Simulation summary

RPBE run on AgBiF4 (Cmmm, No. 65) finished: mean atomic volume = 19 Å³ per atom
PBE run on Li8SrCdB4O12 (P2/m, No. 10) finished: mean atomic volume = 11 Å³ per atom
rigid-ion Morse (force field) run on SnGeSi6O16 (C2) finished: mean atomic volume = 15 Å³ per atom
PBE run on W2MoO9 (P-3m1, No. 164), (0001) biaxial strain, ε = +1.2% finished: mean atomic volume = 14 Å³ per atom
PBEsol run on Heusler TiCo2Sn (Fm-3m) finished: mean atomic volume = 14 Å³ per atom [experimental value: volume = 13.96 Å³/atom (diffraction)]
PBE run on CoNiSi2 (Pmm2, No. 25) finished: mean atomic volume = 11 Å³ per atom
PBE+U run on CsKCr2F8 (P4/nmm, No. 129) finished: mean atomic volume = 16 Å³ per atom
SevenNet-0+D3(BJ) (machine-learned potential) run on TaNbN2 (Imm2, No. 44) finished: mean atomic volume = 11 Å³ per atom
PBEsol run on RuFeS4 (P2/m, No. 10), (010) biaxial strain, ε = +1% finished: mean atomic volume = 14 Å³ per atom
SevenNet-l3i5 (machine-learned potential) run on Ba2SbTaO6 (Fm-3m, No. 225), at p = 2.5 GPa finished: mean atomic volume = 16 Å³ per atom
EAM (force field) run on Fe2Co3Ag3 (P4mm) finished: mean atomic volume = 14 Å³ per atom
PET-OMAD-S (machine-learned potential) run on HfZrS4 (P-4m2, No. 115) finished: mean atomic volume = 20 Å³ per atom